Calculated properties

RPBE run on MoFeCuMg (space group P4mm) finished: electronic density of states near the Fermi level (within about 0.2 eV) = 0.637 states/eV per atom, average electron speed at the Fermi level = 3.547 10⁵ m/s, spin polarization near the Fermi level = -31.66 %, maximum spin magnetic moment on a single atom = 2.436 μ_B
PBE run on Pd, (110) film, about 8 Å thick finished: electronic density of states near the Fermi level (within about 0.2 eV) = 2.431 states/eV per atom
PBE run on FeNi (space group P-6m2) finished: electronic density of states near the Fermi level (within about 0.2 eV) = 0.875 states/eV per atom, average electron speed at the Fermi level = 3.344 10⁵ m/s, spin polarization near the Fermi level = -59.07 %, maximum spin magnetic moment on a single atom = 2.513 μ_B [experimental value: FeNi (alloy, Fm-3m): ordered moment = 2.6 μB (for Fe, neutron diffuse scattering)]
PBEsol run on ZrVN2 (space group R-3m), (10-10) surface plane, 4.5 Å film finished: electronic density of states near the Fermi level (within about 0.2 eV) = 0.647 states/eV per atom
WC run on In, (001) film, about 12 Å thick, with Ag for the outermost In (remark: doubtful) finished: electronic density of states near the Fermi level (within about 0.2 eV) = 0.314 states/eV per atom
PBEsol run on Ru2PtNi (space group Cm), (010) surface plane, 6.6 Å film finished: electronic density of states near the Fermi level (within about 0.2 eV) = 1.676 states/eV per atom
PBE+D2 run on MoGeSi (space group I4mm), (110) surface plane, 6.9 Å film finished: electronic density of states near the Fermi level (within about 0.2 eV) = 0.708 states/eV per atom
LDA run on gamma′-Cu3Al, (001) surface plane, 9.1 Å film finished: electronic density of states near the Fermi level (within about 0.2 eV) = 0.315 states/eV per atom
PBE run on ZrTiVN3 (space group P3m1), (11-20) surface, 4.6 Å film finished: electronic density of states near the Fermi level (within about 0.2 eV) = 0.698 states/eV per atom
PBEsol run on SnBi (space group I-4m2), (100) surface plane, 12.4 Å film finished: electronic density of states near the Fermi level (within about 0.2 eV) = 0.506 states/eV per atom
PBEsol run on BaAg2Ga (space group R-3m), (11-20) surface plane, 4.6 Å film finished: electronic density of states near the Fermi level (within about 0.2 eV) = 0.819 states/eV per atom
LDA run on hcp Fe (space group P63/mmc), (0001) surface, 3.8 Å film (remark: doubtful) finished: electronic density of states near the Fermi level (within about 0.2 eV) = 1.855 states/eV per atom
PBE run on HfNb2VC4 (space group R3m), (11-20) surface plane, 4.7 Å film finished: electronic density of states near the Fermi level (within about 0.2 eV) = 0.571 states/eV per atom
optB86b-vdW run on Cu, (001) surface slab, about 11 Å thick finished: electronic density of states near the Fermi level (within about 0.2 eV) = 0.334 states/eV per atom
WC run on TaCu (space group R-3m), (11-20) surface plane, 9.8 Å film finished: electronic density of states near the Fermi level (within about 0.2 eV) = 0.788 states/eV per atom
PBEsol run on alpha-ZrSi (space group Pnma), (100) surface plane, 6.9 Å film finished: electronic density of states near the Fermi level (within about 0.2 eV) = 0.560 states/eV per atom
LDA run on GaSn (space group I-4m2) finished: electronic density of states near the Fermi level (within about 0.2 eV) = 0.530 states/eV per atom, average electron speed at the Fermi level = 10.98 10⁵ m/s
optB88-vdW run on LiAg2 (space group P-3m1), (0001) surface, 6.9 Å film finished: electronic density of states near the Fermi level (within about 0.2 eV) = 0.312 states/eV per atom
PBEsol run on BaAl4 (space group I4/mmm), (100) surface plane, 6.8 Å film finished: electronic density of states near the Fermi level (within about 0.2 eV) = 0.639 states/eV per atom
PBEsol run on PtNiSi2, (110) film, about 9 Å thick, with Ir for the outermost Ni finished: electronic density of states near the Fermi level (within about 0.2 eV) = 0.335 states/eV per atom
PBEsol run on TiNiSi2 (space group Pmn21) finished: electronic density of states near the Fermi level (within about 0.2 eV) = 0.372 states/eV per atom
PBEsol run on WTi3C4 (space group R-3m), (11-20) surface plane, 6.1 Å film finished: electronic density of states near the Fermi level (within about 0.2 eV) = 0.406 states/eV per atom
r2SCAN run on CuZnSe2 (space group R3m), (11-20) surface, 7.8 Å film finished: electronic density of states near the Fermi level (within about 0.2 eV) = 0.531 states/eV per atom
PBE run on PtSeTe (space group P3m1), (11-20) surface plane, 7.8 Å film finished: electronic density of states near the Fermi level (within about 0.2 eV) = 0.669 states/eV per atom
PBEsol run on W3Mo2 (space group C2/m), (110) surface plane, 8.4 Å film finished: electronic density of states near the Fermi level (within about 0.2 eV) = 0.747 states/eV per atom
r2SCAN run on Ag, (111) surface slab, about 10 Å thick finished: electronic density of states near the Fermi level (within about 0.2 eV) = 0.286 states/eV per atom
PBEsol run on PtNiGeSi (space group P21/m), (010) surface, 7.2 Å film finished: electronic density of states near the Fermi level (within about 0.2 eV) = 0.554 states/eV per atom
LDA run on body-centered cubic Nb, (001) surface plane, 14.7 Å film finished: electronic density of states near the Fermi level (within about 0.2 eV) = 1.153 states/eV per atom
PW91 run on Ni3Sn4 (space group C2/m), (001) surface plane, 5.1 Å film finished: electronic density of states near the Fermi level (within about 0.2 eV) = 0.748 states/eV per atom
LDA run on VSSe (space group P63mc), 2D slab, 4 layers finished: electronic density of states near the Fermi level (within about 0.2 eV) = 0.777 states/eV per atom, spin polarization near the Fermi level = -12.63 %, maximum spin magnetic moment on a single atom = 0.598 μ_B
PBEsol run on CdI2-type FeI2, 2D slab, 1 layer finished: electronic density of states near the Fermi level (within about 0.2 eV) = 1.445 states/eV per atom, spin polarization near the Fermi level = -100 %, maximum spin magnetic moment on a single atom = 3.280 μ_B
PBE run on TiSi2, (001) surface slab, about 9 Å thick, with Hf for the outermost Ti finished: electronic density of states near the Fermi level (within about 0.2 eV) = 0.565 states/eV per atom